First-principles data

monoclinic Pt2SSe2Te [Pm], neutral Pt vacancy defect (next to 2 S, 3 Se and 1 Te), 24-atom simulation cell, with respect to the elemental phases; PBE+D3(BJ); formation enthalpy: 1.88 eV
Cu6HfFeSb4 [I4mm]; PBE; theoretical density: 8.598 g/cm3; avg. NN distance r_NN: 2.669 Å; lattice parameter along the a axis: 5.755 Å; c-axis length: 12.86 Å; average bond length from Fe to its 9 closest atoms: 2.795 Å; average bond length from Hf to its 9 closest atoms: 2.834 Å
rhombohedral NiCoSi4 [R-3m], (11-20) surface, t_film = 3.7 Å; PET-OMat-S (machine-learned potential); surface energy σ: 1.45 J/m2
Co2MnSi, film, in (110) orientation,, t ≈ 8 Å, outermost Co atoms replaced with Rh; PBEsol; net magnetic moment μ: 1.05 μB/atom
monoclinic ordered W0.5Mo0.5O3 [Pm]; rev-vdW-DF2; V/N: 12.7 Å3/atom
monoclinic Ni6Pt [C2/m]; LDA; ΔE_f: 0.00 eV atom⁻¹
monoclinic ordered Si0.5Ge0.5O2 [P21], (100) surface, t_film = 8.8 Å; PBE; avg. NN distance r_NN: 1.651 Å; geometric slab thickness excluding atomic radii: 6.899 Å; minimum interatomic distance: 1.593 Å
KO3Cl phase II [R3m], Sr substitutional on K, 1-in-7 replacement; PBEsol (remark: doubtful); net spin magnetization integrated over the cell: 0.998 μB
rhombohedral Zr3CN [R3c], neutral C vacancy defect, 30-site supercell; PBE; mean density of states in a window of roughly ±0.4 eV centred on E_F: 0.656 states/eV per atom
monoclinic ZrO2 [P21/c], (010) surface, 10.5 Å film; PBE; theoretical E_g: 1.98 eV; vs lab value: bulk ZrO2 (P21/c): band gap = 5.5 eV
tetragonal WTaO4 [I41md], (110) surface, t_film = 4.9 Å; r2SCAN; mean density of states in a window of roughly ±0.2 eV centred on E_F: 0.330 states/eV per atom
monoclinic Bi2As2Se3Te3 [Pm]; PET-OMAD-S+D3(BJ) (machine-learned potential); G_VRH: 22.90 GPa; VRH Young's modulus: 59.80 GPa; highest zone-center phonon frequency of the computed cell: 188.6 1/cm
Au2O3 [Fdd2], (010) surface, 12.8 Å film; HSE06@PBE; theoretical lowest direct bandgap: 1.350 eV
rhombohedral ZnGeN2 [R3m]; PET-MAD-S 1.6 (machine-learned potential); C44: 78.64 GPa; Hill-averaged Poisson ratio: 0.266; aggregate compressional wave velocity V_P: 6.818 km s⁻¹; transverse elastic wave velocity in the polycrystal: 3.850 km s⁻¹; elastic Debye temperature θ_D: 564.6 K
ilmenite-type ZnTiO3 [R-3], (0001) surface, 14.1 Å film; rigid-ion Morse (force field); surface energy σ: 0.98 J/m2
monoclinic AlIn2Sc3N6 [C2/m], (100) surface, t_film = 4.8 Å; revPBE; WF: 3.21 eV
tetragonal W3NbTa [I4mm]; PBE; V/N: 16.8 Å3/atom
orthorhombic MoZrHf6N4 [Imm2]; LDA; mean density of states in a window of roughly ±0.4 eV centred on E_F: 0.486 states/eV per atom
tetragonal Al2NiRu [P4/mmm], (110) surface, t_film = 6.3 Å; PBEsol; mean density of states in a window of roughly ±0.2 eV centred on E_F: 0.486 states/eV per atom
orthorhombic Ti3HfS4O4 [Cmmm]; PBE; ΔE_f: -2.05 eV atom⁻¹
B1 AlN; PET-OMAD-S+D3(BJ) (machine-learned potential); V/N: 8.1 Å3/atom; vs lab value: AlN (P63mc): volume = 10.43 Å³/atom (diffraction)
LaPd2Sb2 [P4/nmm], neutral O interstitial, 30-atom cell; r2SCAN; largest host-atom relaxation distance: 0.430 Å
monoclinic ordered Hf0.5Ti0.5Si [P21/m], (010) surface, t_film = 3.7 Å; PBE; surface energy σ: 1.88 J/m2
orthorhombic ordered Zr0.5Ti0.5Si2 [Amm2], (010) surface, t_film = 9.0 Å; RPBE; mean density of states in a window of roughly ±0.2 eV centred on E_F: 0.488 states/eV per atom
4H-Ge, substitutional Al impurity (site 2 of 2), 1-in-32 replacement; MACE-MPA-0 (machine-learned potential); energy of substitution: 0.17 eV
monoclinic Sb2SSeTe [Pm]; r²SCAN+D3(BJ) (remark: doubtful: the gap is so narrow that the bands may be inverted); orientationally averaged effective hole mass (harmonic average): 0.134 m₀
rhombohedral BiNaF4 [R-3m], (11-20) surface, t_film = 6.0 Å; PBE; ionization energy: 6.20 eV
Ba2Sr2MoRuO8 [Amm2]; MACE-MPA-0 (machine-learned potential); G_VRH: 41.00 GPa; VRH Young's modulus: 108.1 GPa; highest zone-center phonon frequency of the computed cell: 532.4 1/cm; mixing energy relative to BaSrRuO4 and BaSrMoO4 in the I4mm structure: -8.811 meV atom⁻¹
cubic ordered AlAs0.25P0.75 [P-43m]; GFN1-xTB (tight binding); G_VRH: 35.77 GPa; VRH Young's modulus: 91.62 GPa; highest zone-center phonon frequency of the computed cell: 379.9 1/cm; mixing energy relative to AlAs and AlP in the F-43m structure: -21.69 meV atom⁻¹; Hill-averaged Poisson ratio: 0.281; Vickers hardness (empirical model): 5.401 GPa
rhombohedral ordered CdS0.5Se0.5 [R3m], P substitutional on Se (site 2 of 2), 12.5% P-doped; PBEsol (remark: doubtful: the moment doesn't fit the electron count, so bands are partly filled on this k-mesh); net spin magnetization integrated over the cell: 0.558 μB; largest local magnetic moment (spin contribution): 0.108 μB
rock-salt LaAs, (110) surface, t_film = 15.3 Å; PBE; theoretical E_g: 0.00 eV
monoclinic AlGa2AsN2 [Pm]; PW91 (remark: doubtful: it includes the strain energy of another functional's geometry); mixing energy relative to Ga2AlN3 and Ga2AlAs3 in the Pm structure: 297.3 meV atom⁻¹